Simulation summary

Task: estimate the HSE06 result for dicalcium plumbide(100) surface [Pnma, #62] (14.7 Å film).
Answer: theoretical band gap 0.52 eV
In experiments on bulk Ca2Pb (Pnma), the band gap is 0.46 eV (temperature dependence of resistivity).

Q: What does HSE12 give for LaCu3Ge2 [P63/mmc, #194]?
A: The theoretical band gap is 0.00 eV.

Q: What does HISS give for a 2D sheet of InGa5Se5S [Cm, #8] (1 layer)?
A: The theoretical band gap is 3.21 eV.

Task: estimate the PBEsol result for ScPdAg(001) surface [Cmcm, #63] (10.7 Å film).
Answer: theoretical band gap 0.00 eV

Q: What does OFR2 give for HfPt2Au [P4/mmm, #123]?
A: The theoretical band gap is 0.00 eV.

Task: estimate the PBEsol result for a (110) slab of Hf3RhCu2 (about 9 Å thick ({110} on the underlying cubic axes)).
Answer: theoretical band gap 0.00 eV

Task: estimate the r2SCAN result for Hf2Ir6B [Fm-3m].
Answer: theoretical band gap 0.00 eV

Q: What does HSE06 give for the (110) surface of RuPtP [F-43m] (11.8 Å film)?
A: The theoretical band gap is 0.00 eV.

Q: What does HSE06@PBE give for BiSbSTe2 [Cm, #8]?
A: The theoretical band gap is 0.87 eV.

Task: estimate the BLYP result for Ta3Se4 [P63/m, #176].
Answer: theoretical band gap 0.00 eV

Q: What does HISS+SOC give for In3Ga2P2Sb3 [R3m, #160] (remark: doubtful: the k-points may have missed a band edge, or a crossing of bands)?
A: The theoretical band gap is 0.16 eV.

Task: estimate the r2SCAN result for W2S3Se [P2/m].
Answer: theoretical band gap 1.06 eV

Task: estimate the HSE06 result for ScGe3 [P63/mmc, #194].
Answer: theoretical band gap 0.00 eV

Task: estimate the HSE06 result for Zr2Ni3CuGa2(11-20) surface [P3m1, #156] (6.1 Å film).
Answer: theoretical band gap 0.00 eV

Task: estimate the HSE06 result for Co3AgCu2(11-20) surface [P3m1, #156] (6.4 Å film).
Answer: theoretical band gap 0.00 eV

Q: What does PBEsol give for NbW6Mo5(001) surface [Immm, #71] (13.4 Å film)?
A: The theoretical band gap is 0.00 eV.